Calculated properties

formula & symmetry & experiment & theory & result \\
\hline
YPtIn & P-62m & - & r2SCAN & plasma energy ħω_p 4.0 eV; Fermi-surface rms of the electron group velocity 0.38 ×10⁶ m/s; logarithmic average phonon frequency ω$_{log}$ 12 meV; ħω̄_2 14 meV; electron-phonon coupling constant λ times mean square phonon energy 120 meV²; phonon energy ħω where cumulative λ(ω) reaches λ/2 13 meV \\
Cu$_{4}$Nb$_{5}$Si$_{4}$ & I4/m & - & r2SCAN & a-axis plasma energy 2.4 eV; ω$_{p}$ (E ∥ c) 2.8 eV \\
NiLa$_{2}$Sb$_{4}$ & P$\bar{4}$m2 & - & PBEsol with spin–orbit coupling & a-axis plasma energy 4.0 eV; ω$_{p}$ (E ∥ c) 1.3 eV \\
Heusler Co2MnSi & Fm-3m & - & PBEsol & Drude plasma energy ħω_p in the majority-spin channel 4.6 eV; N(E$_{F}$) for majority spin 0.30 per eV per atom; electron-phonon coupling strength in the majority-spin channel 0.21; transport e-ph coupling strength of majority-spin electrons 0.22 \\
hafnium silicon selenide (HfSiSe) & P4/nmm & - & r2SCAN & plasma energy ħω_p 3.5 eV; Fermi-surface rms of the electron group velocity 0.76 ×10⁶ m/s; N(E$_{F}$) for both spins 0.16 per eV per atom; electron-phonon coupling strength 0.18; transport electron-phonon coupling constant 0.18; phonon energy ħω where cumulative λ$_{tr}$(ω) reaches λ$_{tr}$/2 21 meV \\
ZrMoGe & Pnma & - & r2SCAN & plasma energy ħω_p 3.0 eV; Fermi-surface rms of the electron group velocity 0.39 ×10⁶ m/s; logarithmic average phonon frequency ω$_{log}$ 20 meV; ħω̄_2 22 meV; electron-phonon coupling constant λ times mean square phonon energy 160 meV²; phonon energy ħω where cumulative λ(ω) reaches λ/2 21 meV \\
Ru$_{7}$Mo & P$\bar{6}$m2 & - & r2SCAN & plasma energy ħω_p 6.2 eV; Fermi-surface rms of the electron group velocity 0.49 ×10⁶ m/s; logarithmic average phonon frequency ω$_{log}$ 23 meV; ħω̄_2 24 meV; electron-phonon coupling constant λ times mean square phonon energy 310 meV²; phonon energy ħω where cumulative λ(ω) reaches λ/2 23 meV \\
Mo$_{2}$Ho$_{2}$C$_{3}$ & C2/m & - & r2SCAN & plasma energy ħω_p 2.6 eV; Fermi-surface rms of the electron group velocity 0.30 ×10⁶ m/s; logarithmic average phonon frequency ω$_{log}$ 28 meV; ħω̄_2 44 meV; electron-phonon coupling constant λ times mean square phonon energy 890 meV²; phonon energy ħω where cumulative λ(ω) reaches λ/2 25 meV \\
BaPt2Al5 & Immm & - & r2SCAN & plasma energy ħω_p 4.7 eV; Fermi-surface rms of the electron group velocity 0.78 ×10⁶ m/s; logarithmic average phonon frequency ω$_{log}$ 11 meV; ħω̄_2 16 meV; electron-phonon coupling constant λ times mean square phonon energy 170 meV²; phonon energy ħω where cumulative λ(ω) reaches λ/2 9.0 meV \\
Sc8CN3 & R-3m & - & r2SCAN & a-axis plasma energy 3.9 eV; ω$_{p}$ (E ∥ c) 1.8 eV \\
Ba2IrO3 & Immm & - & PBEsol with spin–orbit coupling & plasma energy ħω_p 2.9 eV; Fermi-surface rms of the electron group velocity 0.42 ×10⁶ m/s; logarithmic average phonon frequency ω$_{log}$ 22 meV; ħω̄_2 38 meV; electron-phonon coupling constant λ times mean square phonon energy 150 meV²; phonon energy ħω where cumulative λ(ω) reaches λ/2 17 meV \\
ThCr2Si2-type Ir2Si2Tb & - & - & r2SCAN & plasma energy ħω_p 4.5 eV; Fermi-surface rms of the electron group velocity 0.56 ×10⁶ m/s; N(E$_{F}$) for both spins 0.40 per eV per atom; electron-phonon coupling strength 0.35; transport electron-phonon coupling constant 0.36; phonon energy ħω where cumulative λ$_{tr}$(ω) reaches λ$_{tr}$/2 14 meV \\
Sc$_{3}$Ge$_{7}$ & Cmmm & - & r2SCAN & a-axis plasma energy 5.5 eV; plasma energy ħω_p in the b direction 3.2 eV; ω$_{p}$ (E ∥ c) 4.9 eV \\
AlAuCa & Pnma & - & PBEsol with spin–orbit coupling & a-axis plasma energy 3.1 eV; plasma energy ħω_p in the b direction 4.1 eV; ω$_{p}$ (E ∥ c) 3.4 eV \\
CoV$_{3}$Hf$_{2}$ & R$\bar{3}$m & - & PBEsol with spin–orbit coupling & plasma energy ħω_p 2.7 eV; Fermi-surface rms of the electron group velocity 0.26 ×10⁶ m/s; logarithmic average phonon frequency ω$_{log}$ 19 meV; ħω̄_2 22 meV; electron-phonon coupling constant λ times mean square phonon energy 140 meV²; phonon energy ħω where cumulative λ(ω) reaches λ/2 19 meV \\
PtBiSe & P2$_{1}$3 & - & r2SCAN & plasma energy ħω_p 3.4 eV; Fermi-surface rms of the electron group velocity 0.46 ×10⁶ m/s; N(E$_{F}$) for both spins 0.48 per eV per atom; electron-phonon coupling strength 0.47; transport electron-phonon coupling constant 0.47; phonon energy ħω where cumulative λ$_{tr}$(ω) reaches λ$_{tr}$/2 12 meV \\
Zn$_{3}$Pd$_{2}$Ni & P4/mmm & - & r2SCAN & plasma energy ħω_p 6.5 eV; Fermi-surface rms of the electron group velocity 0.75 ×10⁶ m/s; logarithmic average phonon frequency ω$_{log}$ 13 meV; ħω̄_2 17 meV; electron-phonon coupling constant λ times mean square phonon energy 59 meV²; phonon energy ħω where cumulative λ(ω) reaches λ/2 14 meV \\
OsB2 & P63/mmc & OsB2 (orthorhombic, Pmmn): electron–phonon coupling constant 0.41 (ceramic, by McMillan's formula, heat capacity and Tc) & r2SCAN & plasma energy ħω_p 3.8 eV; Fermi-surface rms of the electron group velocity 0.40 ×10⁶ m/s; N(E$_{F}$) for both spins 0.31 per eV per atom; electron-phonon coupling strength 0.65; transport electron-phonon coupling constant 0.65; phonon energy ħω where cumulative λ$_{tr}$(ω) reaches λ$_{tr}$/2 17 meV \\
Au$_{2}$Ca & Imma & - & PBEsol with spin–orbit coupling & plasma energy ħω_p 5.1 eV; Fermi-surface rms of the electron group velocity 0.81 ×10⁶ m/s; N(E$_{F}$) for both spins 0.33 per eV per atom; electron-phonon coupling strength 0.27; transport electron-phonon coupling constant 0.26; phonon energy ħω where cumulative λ$_{tr}$(ω) reaches λ$_{tr}$/2 6.3 meV \\
Hf2Ni & I4/mcm & - & PBEsol with spin–orbit coupling & plasma energy ħω_p 1.6 eV; Fermi-surface rms of the electron group velocity 0.16 ×10⁶ m/s; N(E$_{F}$) for both spins 0.67 per eV per atom; electron-phonon coupling strength 0.44; transport electron-phonon coupling constant 0.43; phonon energy ħω where cumulative λ$_{tr}$(ω) reaches λ$_{tr}$/2 11 meV \\
Ni$_{12}$Ca$_{2}$P$_{7}$ & P$\bar{6}$ & - & r2SCAN & a-axis plasma energy 1.9 eV; ω$_{p}$ (E ∥ c) 3.5 eV \\
Ga$_{6}$PtLa & P4/mmm & - & r2SCAN & a-axis plasma energy 5.2 eV; ω$_{p}$ (E ∥ c) 3.7 eV \\
vulcanite cupric telluride & - & - & PBEsol with spin–orbit coupling & plasma energy ħω_p 5.2 eV; Fermi-surface rms of the electron group velocity 0.81 ×10⁶ m/s; logarithmic average phonon frequency ω$_{log}$ 6.1 meV; ħω̄_2 8.9 meV; electron-phonon coupling constant λ times mean square phonon energy 44 meV²; phonon energy ħω where cumulative λ(ω) reaches λ/2 6.8 meV \\
Mg$_{2}$Ca$_{6}$O & Fm$\bar{3}$m & - & r2SCAN & plasma energy ħω_p 3.0 eV; Fermi-surface rms of the electron group velocity 0.32 ×10⁶ m/s; N(E$_{F}$) for both spins 1.00 per eV per atom; electron-phonon coupling strength 0.31; transport electron-phonon coupling constant 0.34; phonon energy ħω where cumulative λ$_{tr}$(ω) reaches λ$_{tr}$/2 18 meV \\
FeCoB & Fmmm & - & PBEsol & Drude plasma energy ħω_p in the majority-spin channel 3.6 eV; N(E$_{F}$) for majority spin 0.31 per eV per atom; electron-phonon coupling strength in the majority-spin channel 0.24; transport e-ph coupling strength of majority-spin electrons 0.24; plasma frequency of the minority-spin carriers 2.1 eV; minority-spin density of states at the Fermi level 0.39 per eV per atom \\
YPd5Al2 & I4/mmm & - & r2SCAN & plasma energy ħω_p 4.1 eV; Fermi-surface rms of the electron group velocity 0.66 ×10⁶ m/s; N(E$_{F}$) for both spins 0.23 per eV per atom; electron-phonon coupling strength 0.13; transport electron-phonon coupling constant 0.13; phonon energy ħω where cumulative λ$_{tr}$(ω) reaches λ$_{tr}$/2 15 meV \\
D03 WTa$_{3}$ & - & - & PBEsol with spin–orbit coupling & plasma energy ħω_p 8.3 eV; Fermi-surface rms of the electron group velocity 0.66 ×10⁶ m/s; N(E$_{F}$) for both spins 1.03 per eV per atom; electron-phonon coupling strength 0.59; transport electron-phonon coupling constant 0.58; phonon energy ħω where cumulative λ$_{tr}$(ω) reaches λ$_{tr}$/2 16 meV \\
Zn$_{3}$PtCa$_{4}$ & Pmm2 & - & r2SCAN & plasma energy ħω_p 4.0 eV; Fermi-surface rms of the electron group velocity 0.47 ×10⁶ m/s; N(E$_{F}$) for both spins 0.69 per eV per atom; electron-phonon coupling strength 0.40; transport electron-phonon coupling constant 0.41; phonon energy ħω where cumulative λ$_{tr}$(ω) reaches λ$_{tr}$/2 12 meV \\
Rh5Ga6 & Immm & - & r2SCAN & plasma energy ħω_p 4.3 eV; Fermi-surface rms of the electron group velocity 0.59 ×10⁶ m/s; logarithmic average phonon frequency ω$_{log}$ 14 meV; ħω̄_2 16 meV; electron-phonon coupling constant λ times mean square phonon energy 84 meV²; phonon energy ħω where cumulative λ(ω) reaches λ/2 14 meV \\
Zr$_{3}$InN$_{2}$ & P6$_{3}$/mmc & - & r2SCAN & a-axis plasma energy 2.7 eV; ω$_{p}$ (E ∥ c) 2.6 eV \\
ditungsten nitride (W$_{2}$N) & P6$_{3}$/mmc & - & PBEsol with spin–orbit coupling & plasma energy ħω_p 4.8 eV; Fermi-surface rms of the electron group velocity 0.45 ×10⁶ m/s; N(E$_{F}$) for both spins 0.53 per eV per atom; electron-phonon coupling strength 0.48; transport electron-phonon coupling constant 0.51; phonon energy ħω where cumulative λ$_{tr}$(ω) reaches λ$_{tr}$/2 21 meV \\
Hf4Al3 & P6/mmm & - & r2SCAN & plasma energy ħω_p 3.5 eV; Fermi-surface rms of the electron group velocity 0.52 ×10⁶ m/s; N(E$_{F}$) for both spins 0.33 per eV per atom; electron-phonon coupling strength 0.20; transport electron-phonon coupling constant 0.23; phonon energy ħω where cumulative λ$_{tr}$(ω) reaches λ$_{tr}$/2 15 meV \\